First-principles data

r2SCAN meta-GGA predicts that In2Ga2Al3As7 (I-4m2, no. 119) has a mean atomic volume of 24.3 Å³/atom.
r2SCAN meta-GGA gives LaAgO2 (P-6m2, no. 187) (-4.5% biaxial strain parallel to (0001)) (remark: doubtful: it includes the strain energy of another functional's geometry) a total energy per atom referenced to zero strain of 30.01 meV per atom.
r2SCAN meta-GGA gives In2BAs3 (P3m1, no. 156) a DOS within ~0.2 eV of EF of 0.050 states/eV per atom.
PBE0@PBE gives H2SeO3 (P1, no. 1) a calculated minimum direct energy gap of 6.995 eV.
DFT (PBE) gives Ba2PbZrO6 (P4/mmm, no. 123) a formation energy of -2.48 eV atom⁻¹.
DFT (PBEsol) gives AuAgIn (P63/mmc) a mean atomic volume of 18.4 Å³/atom.
PET-MAD-S 1.6 (machine-learned potential) predicts that quartz (silicon(IV) oxide) (P3_221, no. 154) (+2.4% biaxial strain parallel to (10-10), zero out-of-plane strain) has a total energy per atom referenced to zero strain of 5.028 meV per atom and a ⟨σ∥⟩ (tension positive) of 2.501 GPa.
r2SCAN meta-GGA predicts that L12 titanium trialuminide (Pm-3m, no. 221) has a bulk modulus K of 116 GPa. In experiments on TiAl3 (I4/mmm), the bulk modulus is 97 GPa (ultrasonic pulse echo).
MACE-MPA-0 (machine-learned potential) gives Cu2FeSe3 (P-6m2) (remark: not the ground state; without LO-TO splitting) a highest-frequency Γ mode without LO–TO splitting of 241 cm-1.
HSE06 hybrid DFT gives MoTiTe4 (P4/mmm, no. 123) (+1.5% biaxial strain parallel to (001), zero out-of-plane strain) a largest single-site spin moment (m_max) of 1.947 Bohr magnetons.
DFT (PBEsol) gives wurtzite aluminium antimonide (P6_3mc, no. 186) (-0.75% biaxial strain parallel to (0001)) (remark: doubtful) a relative permittivity εr (electronic contribution, averaged over directions) of 11.66 and a static refractive index n(0) averaged over directions of 3.415. In the lab, unstrained AlSb (F-43m) shows an electronic permittivity of 10.24 (300 K). In the lab, unstrained AlSb (zincblende, F-43m) shows a refractive index of 3.4 (at 785 nm).
DFT-LDA predicts that Sr2SnPbO6 (Pmm2, no. 25) has a formation energy of -2.32 eV atom⁻¹.
PBE+D3 predicts that a sheet of Bi3SbS3Te3 (+1% biaxial strain in its plane) (remark: doubtful) has a CBM depth below vacuum of 4.81 eV.
DFT (PBE) predicts that AuPb2Sn2 (Aea2, no. 41) has a DOS within ~0.2 eV of EF of 0.494 states/eV per atom.
DFT (PBE) predicts that a sheet of WMoTe4 (-0.75% biaxial strain in its plane) has an electron work function of 4.25 eV.
WC predicts that CoPt2Ni (I-4m2) (remark: doubtful: it includes the strain energy of another functional's geometry) has a formation energy of -0.04 eV atom⁻¹.
DFT-LDA gives MgCuO2 (P-6m2) (remark: doubtful) a largest single-site spin moment (m_max) of 0.281 Bohr magnetons.
r2SCAN meta-GGA predicts that TaSi (Cmmm, no. 65) has a mean atomic volume of 15.6 Å³/atom.
DFT (PBEsol) predicts that stannite copper cobalt tin selenide (+1.2% biaxial strain parallel to (110)) has a unit cell dimension a of 5.632 Å, a unit cell dimension c of 11.17 Å, a calculated density of 5.821 g/cm^3, a ⟨dNN⟩ of 2.383 Å, a minimum first-shell distance around Sn of 2.630 Å and a longest center-to-vertex distance in the Sn coordination polyhedron of 2.645 Å. As measured, unstrained Cu2CoSnSe4 (tetragonal, I-42m) has a = 5.668 Å and a density of 5.6699 g/cm³ (X-ray density).
r2SCAN meta-GGA gives tetragonal rutile tin(IV) oxide (+0.75% uniaxial strain parallel to [100]) a mean atomic volume of 12.2 Å³/atom. Measurements on unstrained SnO2 (P42/mnm) find a volume of 11.92 Å³/atom (diffraction).
DFT (PBE) gives NdAlSi (I4_1md, no. 109) (-1.5% biaxial strain parallel to (001)) a calculated bandgap of 0.00 eV.
DFT-LDA predicts that Cd3ZnS3Se (Pm) has a calculated bandgap of 1.27 eV.
DFT (PBEsol) gives Hf2ZrTiO8 (Pm, no. 6) (-1.6% biaxial strain parallel to (001)) an electron effective mass of 3.43 m_0.
DFT (PBE) gives SnSiO4 (P2, no. 3) an electron effective mass of 0.48 m_0.
DFT (PBE) predicts that a nanosheet of ZrTiS2Se2 (+2% uniaxial strain along the shortest lattice vector, other dimensions fixed) has a total energy per atom referenced to zero strain of 2.790 meV per atom and a uniaxial membrane stress (negative in compression) of 1.272 N/m.
DFT (PBEsol) predicts that K3PCl6 (Fm-3m, no. 225) has a formation energy of -1.38 eV atom⁻¹.
rev-vdW-DF2 predicts that ScBN2 (R3m) has a mean atomic volume of 10.0 Å³/atom.
DFT (PBE) predicts that TiGeO4 (Cmmm) (-1% biaxial strain in the (100) plane) has a mean atomic volume of 10.1 Å³/atom.
MACE-MPA-0 (machine-learned potential) predicts that Ta3NbTi2C6 (C2, no. 5) (remark: without LO-TO splitting) has a highest-frequency Γ mode without LO–TO splitting of 723 cm-1.
DFT-LDA gives B1 indium mononitride (remark: without LO-TO splitting) a highest-frequency Γ mode without LO–TO splitting of 284 cm-1. Experiment gives InN (F-43m) a highest zone-centre phonon of 457 cm⁻¹ (film, Raman scattering).
HSE06@PBE gives WSSe (P-3m1, no. 164) (+2% biaxial strain parallel to (0001)) a calculated bandgap of 0.66 eV. Experiment gives WSSe (P3m1) an optical gap of 1.89 eV (film, 1 layer, 4 K, reflectance contrast and photoluminescence).
PET-OMat-S (machine-learned potential) predicts that TaNbCo4 (P-6m2, no. 187) (+2% biaxial strain parallel to (0001)) has a mean atomic volume of 13.0 Å³/atom.